First-principles data

| crystal | space group | case | theory | volume [Å³/atom] | lab value |
|---|---|---|---|---|---|
| CuAu-I ordered InGaAs2 | P-4m2 | - | DFT (PBEsol) | 25.4 | - |
| CdHg3Zn2O6 | P3m1 | at 12 GPa | DFT (PBEsol) | 13.5 | - |
| cubic InN | F4̄3m | -2% (001) biaxial strain | PBE+D3(BJ) | 15.8 | unstrained InN (P63mc): volume 15.39 Å³/atom (diffraction) |
| cubic TlAlO₂ | Fd3̄m | - | DFT (PBE) | 16.6 | TlAlO2 (R-3m): volume 14.90 Å³/atom (diffraction) |